Cs<sub>2</sub>NaBr<sub>3</sub> (11-20) [P-3m1], d<sub>slab</sub> = 4.7 Å
functional: DFT-PBEsol
ionization energy: 5.6 eV

TlInAl<sub>2</sub>Br<sub>8</sub> [P-1]
functional: rev-vdW-DF2
density: 4.724 g/cm³
mean distance to the nearest neighbour: 2.635 Å
lattice constant a: 6.417 Å
lattice constant b: 7.588 Å
lattice constant c: 8.207 Å
mean distance from Tl to its 6 nearest neighbours: 3.332 Å

scheelite-type AgReO<sub>4</sub>
functional: DFT-r2SCAN
volume: 14 Å³ per atom
lab value: volume = 14.18 Å³/atom (297 K, diffraction)

WMoN2 [P3m1], O substituting for N (site 3 of 4), 1 in 16
functional: r²SCAN+D3(BJ)-ATM
substitution energy: -1.0 eV

Li<sub>3</sub>YBi<sub>2</sub> (10-10) [P-3m1], d<sub>slab</sub> = 4.0 Å
functional: DFT-PBE
surface energy: 0.8 J/m²

Ru<sub>2</sub>Rh (0 0 1) [C2/m], d<sub>slab</sub> = 6.1 Å
functional: DFT-r2SCAN
surface energy: 2.6 J/m²

bcc Fe (0 0 1), d<sub>slab</sub> = 4.3 Å
functional: PBE+rVV10L
remark: doubtful: it includes the strain energy of another functional's geometry
surface energy: 2.8 J/m²
lab value: Fe (Im-3m): mean surface energy = 2.1 J/m² (generally measured just below the melting point)

TiSnSi2O8 [P3m1]
functional: optB88-vdW
electron effective mass: 1.09 electron masses

Ga<sub>2</sub>AlPAs<sub>2</sub> [C2]
functional: DFT (LDA)
volume: 21 Å³ per atom

O1-NiO<sub>2</sub>
functional: DFT-r2SCAN
electron effective mass: 0.81 electron masses

NbW2MoS8 [P3m1], neutral S vacancy (site 5 of 8), 36-atom cell, from the pure elements
functional: vdW-DF-cx
remark: doubtful: it includes the strain energy of another functional's geometry
formation energy: 3.6 eV

Mg4SnSiO8 [F-43m], neutral H interstitial, 28-atom cell, from the pure elements
functional: DFT-PBE
formation energy: 2.1 eV

Zr<sub>3</sub>Al, (111)-oriented slab, thickness of about 8 Å, with substitution of the outermost Al by Cd
functional: DFT-PBEsol
density of states within about 0.2 eV of the Fermi level: 1.452 states/eV per atom

ordered InP<sub>0.5</sub>Sb<sub>0.5</sub> [P3m1], substitutional Cd impurity at the In site (Cd<sub>In</sub>) (next to 1 P and 3 Sb), 1 of 18 replaced
functional: DFT-PBEsol
lattice constant a: 4.339 Å
lattice constant c: 7.271 Å
mean distance from the doped site to its 4 nearest neighbours: 2.681 Å
change in volume per atom: -0.549 %

SnZnSe2 [R3m]
functional: SevenNet-l3i5+D3(BJ) (machine-learned potential)
elastic constant C44: 5.37 GPa
Poisson's ratio (Hill average): 0.363

ordered In<sub>0.5</sub>Ga<sub>0.5</sub>N [P-4m2], neutral H interstitial (H<sub>i</sub>), 32-atom cell, chemical potentials of the pure elements
functional: DFT-PBE
formation energy: 1.1 eV

graphite (C) [P6<sub>3</sub>/mmc], free-standing 2D crystal, number of layers: 3
functional: DFT (LDA)
remark: doubtful: differences from other cells or methods may come from unequal k-meshes, smearings or other settings
cleavage energy: 0.2 J/m²

BaMg<sub>2</sub>Bi<sub>2</sub> [P-3m1], substitutional K impurity at the Ba site (K<sub>Ba</sub>), 1 of 6 replaced
functional: DFT-PBE
remark: doubtful
substitution energy: 1.5 eV

PtCuAl<sub>2</sub> [P4mm], substitutional Au impurity at the Pt site (Au<sub>Pt</sub>), 1 of 8 replaced
functional: DFT-PBEsol
substitution energy: 1.0 eV

ScAlO<sub>3</sub> [C2/m]
functional: DFT-PBEsol
volume: 11 Å³ per atom
lab value: ScAlO3 (Pnma): volume = 9.30 Å³/atom (293 K, diffraction)

RbKBa6 [P-6m2], neutral Ba vacancy (site 2 of 2), 24-atom cell
functional: DFT-r2SCAN
mean outward shift of the defect site's first shell of neighbours: -0.018 Å
largest shift of a host atom: 0.238 Å

AgAuO [Cmme], neutral Ag-on-Au antisite defect (Ag<sub>Au</sub>), 24-atom cell, chemical potentials of the pure elements
functional: RPBE
remark: doubtful: it includes the strain energy of another functional's geometry
formation energy: -0.2 eV

AlCl3 [No. 12]
functional: PBE0@PBE
calculated smallest direct gap: 7.485 eV

MgSnO<sub>2</sub> [P2<sub>1</sub>/m]
functional: PBE+D3(BJ)
calculated band gap: 1.7 eV

TaW<sub>2</sub> (0 0 1) [Fmmm], d<sub>slab</sub> = 20.3 Å
functional: DFT-PBE
remark: doubtful: it includes the strain energy of another functional's geometry
surface energy: 3.3 J/m²

InGaS<sub>3</sub> [R3c], substitutional Pb impurity at the Ga site (Pb<sub>Ga</sub>), 1 of 8 replaced
functional: DFT-r2SCAN
remark: doubtful
substitution energy: 1.2 eV

HfNb3C4 [R-3m], neutral C interstitial, 32-atom cell
functional: DFT-PBEsol
largest shift of a host atom: 0.344 Å

Ba<sub>2</sub>SrSi<sub>6</sub> (0 1 0) [C2/m], d<sub>slab</sub> = 6.0 Å
functional: r²SCAN+D4+SOC
remark: doubtful: it includes the strain energy of another functional's geometry
surface energy: 0.7 J/m²

Na<sub>2</sub>CoRuO<sub>4</sub> (0 1 0) [C2/m], d<sub>slab</sub> = 7.6 Å
functional: DFT-PBE
surface energy: 1.0 J/m²

Pb<sub>3</sub>S<sub>2</sub>Se (11-20) [P-3m1], d<sub>slab</sub> = 4.2 Å
functional: DFT-PBEsol
surface energy: 0.3 J/m²

TiSn<sub>2</sub>NbS<sub>8</sub> [P3m1], substitutional As impurity at the S site (As<sub>S</sub>) (site 2 of 8), As doping level: 12.5%
functional: r²SCAN+rVV10
density of states within about 0.4 eV of the Fermi level: 0.315 states/eV per atom

Pb<sub>3</sub>SSe<sub>2</sub> (11-20) [P-3m1], d<sub>slab</sub> = 8.7 Å
functional: MACE-MPA-0 (machine-learned potential)
surface energy: 0.2 J/m²